Task: estimate the r2SCAN+U result for CoF4Li (Cmmm, #65).
Answer: ρ 3.75 g/cm³ and energy relative to the most stable decomposition products -23 meV/atom

Q: What does linear response in r2SCAN give for Nb7YZn2 (P4/mmm, #123)?
A: The dimensionless e-ph coupling constant is 1.64.

Q: What does r2SCAN+rVV10 give for cadmoindite (CdIn2S4)?
A: The ρ is 4.86 g/cm³, the energy relative to the most stable decomposition products is -43 meV/atom and the crystal binding energy relative to isolated atoms is 3.52 eV per atom.
In the lab, it shows a density of 4.934 g/cm³ (spinel, calculated from X-ray cell).

Task: estimate the r2SCAN+rVV10, averaged at 300 K result for 3R-AgFeO2.
Answer: average hole effective mass 1.71 m_0

Q: What does r2SCAN give for AgLuTe2 (P-4n2)?
A: The formation enthalpy is -0.97 eV per atom.

Task: estimate the r2SCAN result for GeLi6Si (Imma, #74).
Answer: formation enthalpy -0.27 eV per atom

Task: estimate the r2SCAN result for Cs2CdZrSe4 (Fddd).
Answer: formation enthalpy -1.39 eV per atom

Task: estimate the r2SCAN result for Ba3O5SSc2 (P4/mmm, #123).
Answer: volume per atom 17.9 Å³/atom

Task: estimate the r2SCAN result for F6GaLiRb2 (Fm-3m, #225).
Answer: optical dielectric constant 2.19, min. optical phonon freq. (Γ point) 111 cm^-1 and top of the phonon spectrum at Γ with the LO–TO correction applied 508 cm^-1

Task: estimate the HSE06 result for Na2BaMg(CO3)2F2 (P-3m1).
Answer: net magnetic moment μ 0.00 Bohr magnetons per atom

Q: What does r2SCAN+rVV10 give for LiCrSnSe4 (P2/m)?
A: The volume per atom is 22.3 Å³/atom.

Task: estimate the r2SCAN result for Be15Co8Hf6 (Fm-3m, #225) (remark: the magnetic order is undecided).
Answer: max. atomic moment 0.81 μB, magnetization 0.00 T, absolute DOS spin polarization at EF 0.0 % and E(lowest non-FM order) − E(FM) -3 meV per magnetic atom

Q: What does HSE06 give for defect chalcopyrite Al2HgSe4?
A: The volume per atom is 26.2 Å³/atom.
Experiment gives it a volume of 24.99 Å³/atom (diffraction).

Task: estimate the r2SCAN, averaged at 300 K result for O4Rb4Ti (I-4, #82).
Answer: average hole effective mass 18.07 m_0

Task: estimate the r2SCAN result for VPt3 (Pm-3m).
Answer: formation enthalpy -0.52 eV per atom
When VPt3 (I4/mmm) is measured, the formation enthalpy is -110 kJ/mol (direct synthesis calorimetry at 1473 K).

Task: estimate the r2SCAN+rVV10 result for ZrHSe (P-6m2).
Answer: calculated band-gap energy 0.00 eV